First-principles data

With AM05, we obtain for SrAu3Ga2 (P6/mmm) a density of states within about 0.2 eV of the Fermi level of 0.447 states/eV per atom.
Calculations on RbMgAs (P4/nmm) (using the RbMgSb cell parameters) with rSCAN yield a computed band gap of 0.97 eV.
Calculations on Na2MgTiS4 (I-42m) with PET-MAD-S 1.6+D3(BJ) (machine-learned potential) yield a lowest optical phonon at the zone centre (negative if imaginary) of 89.26 cm⁻¹.
With rVV10, we obtain for Na2OsCl6 (R-3) (-1.5% biaxial strain in the (0001) plane) a largest spin moment on one atom of 1.267 μB, an energy relative to the unstrained cell of 1.524 meV/atom and a mean in-plane stress, positive in tension of -0.718 GPa.
Calculations on ordered AuCNSe0.5S0.5 (Pm) with DFT (PBEsol) yield an electron effective mass of 1.21 electron masses.
Calculations on ordered GaP0.25As0.25Sb0.5 (I-42m) with evGW0@r²SCAN yield a computed band gap of 1.20 eV.
With DFT (PBEsol), we obtain for Na2PbI4 (P2/m) a volume of 37.8 Å³ per atom.
Calculations on PbMgS2 (Pmmn) with hybrid DFT (HSE06) yield a formation energy of -0.95 eV per atom.
Calculations on NbTaGe (P4/nmm) with hybrid DFT (HSE06) yield a density of states within about 0.2 eV of the Fermi level of 0.327 states/eV per atom.
Calculations on RhAgCu5Al (Pmm2) (+3.38% shear deformation between [010] and [001]) with N12 yield a computed band gap of 0.00 eV.
Calculations on C14H12N2O4 (P-1) ((001) biaxial strain, ε = -1.6%) with r²SCAN+D3(BJ) (remark: doubtful: the cell may not be fully relaxed) yield an electron effective mass of 3.23 electron masses.
With PET-OMAD-S (machine-learned potential), we obtain for AgZnTe2 (Aem2) a transverse speed of sound in a polycrystal of 1.120 km/s and an elastic Debye temperature of 123.4 K.
With DFT (PBEsol), we obtain for BaTl2MoWO8 (R3m) a formation energy of -2.07 eV per atom.
Calculations on MgHF (P4/nmm) with DFT (PBEsol) yield a volume of 9.5 Å³ per atom.
With PET-OMAD-S (machine-learned potential), we obtain for TiPd2Al (P6_3/mmc) a volume of 15.6 Å³ per atom.
As measured, unstrained C4H8I4Sn (P-421c) has a volume of 19.25 Å³/atom (298 K, diffraction). Calculations on C4H8I4Sn (P-421c) (+1.5% biaxial strain in the (110) plane) with r²SCAN+D3(BJ)-ATM yield a volume of 19.2 Å³ per atom.
With DFT (PBEsol), we obtain for KUF6 (R-3) (remark: doubtful) a largest spin moment on one atom of 0.839 μB.
Calculations on Mo3B4 (Immm) with DFT (PBEsol) yield a lowest optical phonon at the zone centre (negative if imaginary) of 103.5 cm⁻¹.
Calculations on Nb2MoNi (Fm-3m) with hybrid DFT (HSE06) (remark: doubtful: the cells may be in different spin or electronic states, so their differences needn't come from the stated change) yield a density of states within about 0.2 eV of the Fermi level of 0.803 states/eV per atom, a mean Fermi velocity of 3.915 10⁵ m/s, a shear modulus (Hill average) of 63.12 GPa, a Young's modulus (Hill average) of 172.5 GPa, an elastic constant C11 of 281.6 GPa and an elastic constant C12 of 182.2 GPa.
Calculations on SnSi3O6 (R3) with rev-vdW-DF2 (remark: without LO-TO splitting) yield a highest zone-center phonon of 665 cm⁻¹.
With DFT (r2SCAN), we obtain for Th3P4-type La3Te4 a formation energy of -1.86 eV per atom.
Calculations on MgLa4Ag2Zn (R-3m) (+0.5% uniaxial strain along [0001]) with DFT (PBEsol) yield a density of states within about 0.2 eV of the Fermi level of 1.125 states/eV per atom, an energy relative to the unstrained cell of 0.146 meV/atom and a uniaxial stress, positive in tension of 0.355 GPa.
Calculations on Pt2Co2GeSi3 (Pm) (+5.4% shear strain between [001] and [010]) with DFT (PBEsol) yield a density of states within about 0.2 eV of the Fermi level of 0.237 states/eV per atom, an energy relative to the unstrained cell of 14.10 meV/atom and a shear stress of 6.194 GPa.
With DFT (LDA), we obtain for MgInGaTe4 (I-4) a computed band gap of 1.11 eV.